Q: What does DFT-PBEsol give for a sheet of In3Al2GaSe6 (on the lattice of In3Al2GaS6) (remark: doubtful)?
A: The harmonic mean of the directional hole effective masses is 0.263 mₑ.

Q: What does revPBE give for B1 strontium sulphide?
A: The average volume per atom is 29 Å³ per atom.
Measurements on it find a volume of 27.26 Å³/atom (diffraction).

Q: What does SevenNet-0 (machine-learned potential) give for tetragonal Ba₂TiTaO₆ [#123] (+1.12% shear, axes [100] and [001])?
A: The strain energy is 0.459 meV atom⁻¹ and the σ_shear is 0.955 GPa.

Q: What does DFT-PBE give for ScAlGa2N4 [R3m] (+0.8% biaxial strain in the (0001) plane)?
A: The (0001) out-of-plane strain is -0.261 %.

Task: estimate the DFT-PBEsol result for orthorhombic CuAs₂ [#58].
Answer: near-Fermi-level density of states (DOS, window half-width ≈ 0.2 eV) 0.431 states/eV per atom

Task: estimate the DFT (r2SCAN) result for trigonal InGa₃As₄ [#156].
Answer: average volume per atom 24 Å³ per atom

Task: estimate the rigid-ion Morse (force field) result for tetragonal BaSrZrSnO₆ [#84] (remark: doubtful).
Answer: lowest zone-center optical phonon frequency (negative if imaginary) 51.60 1/cm

Task: estimate the SevenNet-l3i5+D3(BJ) (machine-learned potential) result for SrHfS3 [P4mm].
Answer: heat of formation -1.8 eV per atom